DFT results

Mo-Ir compound Mo2Ir [Fm-3m, cubic]
functional: r²SCAN
calculated energy gap: 0.00 eV

gallium aluminum nitride Ga2AlN3 [Immm, orthorhombic], -3% uniaxial strain along [100], other dimensions held
functional: LDA
calculated energy gap: 1.10 eV
experiment: Ga2AlN3 (alloy, P63mc): band gap = 4.09 eV (film, photoluminescence peak)

scandium gallium aluminum oxide ScGa2AlO6 [Cm, monoclinic]
functional: PBE
mean atomic volume: 11.3 Å^3/atom

Li6CdCl8 [Fm-3m]
functional: PBE
formation energy: -1.69 eV atom⁻¹

bismuth manganese iron oxide Bi2MnFeO6 [P4/mmm, tetragonal], at 4 GPa
functional: SevenNet-0 (machine-learned potential)
mean atomic volume: 11.9 Å^3/atom

Ge3P4 [P63/m]
functional: PBE
lowest q = 0 optical phonon frequency ν_opt (minus sign if imaginary): -176.6 cm-1

gold bismuth telluride AuBiTe2 [P3m1, trigonal]
functional: PBEsol
mean atomic volume: 35.5 Å^3/atom

MgZn2O3 [Imm2], -1.2% uniaxial strain along [001]
functional: revTPSS
calculated energy gap: 1.43 eV
experiment: MgZn2O3 (alloy, P63mc): band gap = 3.99 eV (film, optical transmission)

greenockite (CdS)
functional: PBEsol
bulk modulus B: 62 GPa
experiment: bulk modulus = 62 GPa (wurtzite, 298 K)

Ag2PbO2 [C2/c]
functional: PBEsol
calculated lowest direct bandgap: 1.565 eV

ordered Ge0.25Si0.75O2 [Cmmm, orthorhombic], +1.6% biaxial strain in the (001) plane
functional: PBE
conduction-band effective mass: 0.41 m₀

Zr5HfCN5 [P3m1, trigonal]
functional: PBEsol
mean atomic volume: 11.9 Å^3/atom

TiSeTe [Pm, monoclinic]
functional: PET-MAD-S 1.6 (machine-learned potential)
remark: doubtful: it includes the strain energy of another functional's geometry
formation energy: -1.05 eV atom⁻¹

Ta3WC2N2 [Cm, monoclinic], +2.4% biaxial strain in the (100) plane
functional: PBE
lattice parameter along the a axis: 12.58 Å
lattice parameter b: 3.042 Å
c: 5.272 Å
density ρ: 14.10 g/cm^3
mean nearest-neighbour distance: 2.243 Å
minimum first-shell coordination distance d_min of C: 2.222 Å

hexagonal BN, at 3 GPa
functional: LDA
mean atomic volume: 8.0 Å^3/atom
experiment: BN (P63/mmc) at ambient pressure: volume = 9.04 Å³/atom (diffraction)

potassium lanthanum hafnium oxide KLaHf2O6 [Amm2, orthorhombic], at 4 GPa
functional: SevenNet-l3i5 (machine-learned potential)
mean atomic volume: 13.8 Å^3/atom